When a hexagonal zinc selenide(10-10) slab (10.4 Å film) is calculated with PBEsol, the γ_surf is 0.4 J/m^2. As measured, ZnSe (F-43m) has a surface energy of 0.6 J/m² ((110) face, fracture energy, fracture experiments).

We ran PET-OMat-S (machine-learned potential) on Pb3Sn2Se2S3 [C2/m] and found that its Voigt–Reuss–Hill shear modulus is 24.25 GPa, its Young's modulus (Voigt–Reuss–Hill average) is 62.19 GPa, its ω_max(Γ) of the simulation cell is 193.6 1/cm, its ΔH_mix relative to Pb3Sn2S5 (C2/m) and Pb3Sn2Se5 (C2/m) is 6.715 meV atom⁻¹, its VRH Poisson's ratio is 0.282 and its longitudinal sound speed in the polycrystalline material is 3.442 km s⁻¹.

We ran PBEsol on tetragonal Th2Al [I4/mcm] and found that its density of states within about 0.2 eV of the Fermi energy is 0.998 states/eV per atom.

We ran PBE on a tetragonal ordered KBr0.5I0.5(110) slab [P4/mmm] (8.9 Å film) and found that its ionisation energy is 5.2 eV.

We ran LDA (VWN) on SnCuO2 [P4mm] and found that its density of states within about 0.2 eV of the Fermi energy is 0.464 states/eV per atom and its average Fermi velocity is 3.221 10⁵ m/s.

We ran PBEsol on monoclinic Rb3NaLi4O4 [Pm] and found that its enthalpy of formation is -1.4 eV per atom.

We ran PET-OMat-S (machine-learned potential) on an orthorhombic ZrNiSi2(100) slab [Pmn21] (3.8 Å film) and found that its γ_surf is 1.4 J/m^2.

We ran MACE-MPA-0 (machine-learned potential) on a monoclinic RuNiSi2(100) slab [P21] (13.7 Å film) and found that its γ_surf is 2.1 J/m^2.

We ran rigid-ion Morse (force field) on the (0001) surface of ilmenite-type ZnTiO3 [R-3] (18.4 Å film) and found that its γ_surf is 1.0 J/m^2.

When a substitutional vanadium impurity at the Ti site (site 2 of 2) in orthorhombic lanthanum dititanate [Cmc21] (1 in 8) is calculated with PBEsol, the M_tot per cell is 1 μB and the largest on-site spin moment is 0.587 μB.

We ran PBEsol on a B20 PtAl(001) slab (7.4 Å film) and found that its calculated band gap is 0.0 eV. In experiments on bulk PtAl (cubic chiral B20 (FeSi type), P213), the band gap is 0 eV (metallic, no gap).

When NaN3 [C2/m] is calculated with HSE06@PBE, the calculated E_g^dir is 5.674 eV.

When Pt2NiTe3 [C2/m] is calculated with PBEsol (remark: doubtful), the minimum atomic pair distance r_min is 2.490 angstrom.

When a two-dimensional (2D) nanosheet of MgP2SnS6 is calculated with r2SCAN, the ionisation energy is 5.9 eV.

We ran PBEsol on neutral Li in an interstitial position (Li_i) in tetragonal BaZnPF [P4/nmm] (32-atom cell, from the pure elements) (remark: doubtful: it includes the strain energy of another functional's geometry) and found that its defect formation enthalpy ΔH_f is -0.1 eV.

We ran r2SCAN on the (001) surface of C49 HfSi2 [Cmcm] (9.1 Å film) and found that its density of states within about 0.2 eV of the Fermi energy is 0.270 states/eV per atom.

We ran PBE on neutral H in an interstitial position (H_i) in cubic PtHg4 [Im-3m] (25-atom cell, Hg-rich) and found that its defect formation enthalpy ΔH_f is 0.8 eV.

When a substitutional S impurity at the I site (SI) in a sheet of hafnium nitride iodide (1 in 8) is calculated with SevenNet-l3i5 (machine-learned potential), the ΔE_sub is -0.1 eV.

We ran vdW-DF-cx on a neutral Rb vacancy in vacancy-ordered double perovskite Rb2WCl6 [Fm-3m] (36-atom cell, from the pure elements) (remark: doubtful: it includes the strain energy of another functional's geometry) and found that its defect formation enthalpy ΔH_f is 3.5 eV.

When a neutral Si vacancy (site 2 of 2) in ZrSnHf2Si4O16 [Immm] (24-atom cell, from the pure elements) is calculated with MACE-MPA-0 (machine-learned potential), the defect formation enthalpy ΔH_f is 12.1 eV.

When a neutral Al vacancy (site 2 of 2) in Al2Se3 [Cc] (30-atom cell) is calculated with r2SCAN, the avg. 1NN radial relaxation around the defect (+ outward, − inward) is -0.214 angstrom and the maximum displacement of a host atom from its unrelaxed position is 1.270 angstrom.

When a rhombohedral ordered Ga0.8Al0.2P(11-20) slab [R3m] (5.7 Å film) is calculated with LDA, the ionisation energy is 5.6 eV.

When orthorhombic K3RbNi2O4 [Amm2] is calculated with r2SCAN, the largest on-site spin moment is 1.282 μB.

When Sn substituting for Ge (site 4 of 8) in Ge4Si3 [Cm] (1 in 24) is calculated with rVV10, the calculated largest gap near E_F is 0.352 eV and the calculated energy gap between occupied and unoccupied states is 0.352 eV.

We ran PBE0@PBE on neutral Se on the S site (SeS) (next to 2 Pd and 1 S) in triclinic PtPdSe2S2 [P-1] (24-atom cell) and found that its calculated largest gap near E_F is 1.677 eV and its calculated energy gap between occupied and unoccupied states is 1.677 eV.

When a neutral vacancy on the Ge sublattice (VGe) in cubic PbGe [F-43m] (32-atom cell, Pb-rich) is calculated with PET-OMat-S (machine-learned potential), the defect formation enthalpy ΔH_f is 1.0 eV.

When HfSi2N4 [Pm] is calculated with PBE0@PBE, the calculated band gap is 4.5 eV.

We ran PBE on a tetragonal VMnN(110) slab [I41md] (7.0 Å film) and found that its average nearest-neighbour interatomic distance is 1.873 angstrom, its film thickness (nucleus to nucleus) is 5.801 angstrom and its minimum atomic pair distance r_min is 1.791 angstrom.

We ran LDA on monoclinic In3GaTe2SeS [Cm] (remark: doubtful: it includes the strain energy of another functional's geometry) and found that its enthalpy of formation is -0.4 eV per atom.

We ran r2SCAN on Ni substituting for Li in AgLiTcCl6 [R3] (1 in 4) (remark: doubtful: it includes the strain energy of another functional's geometry) and found that its ΔE_sub is -2.8 eV.

When Si2GeO6 [C2] is calculated with PBEsol, the volume is 13 Å³ per atom.

We ran LDA on orthorhombic La2CdSi [Amm2] (remark: doubtful: it includes the strain energy of another functional's geometry) and found that its enthalpy of formation is -0.4 eV per atom.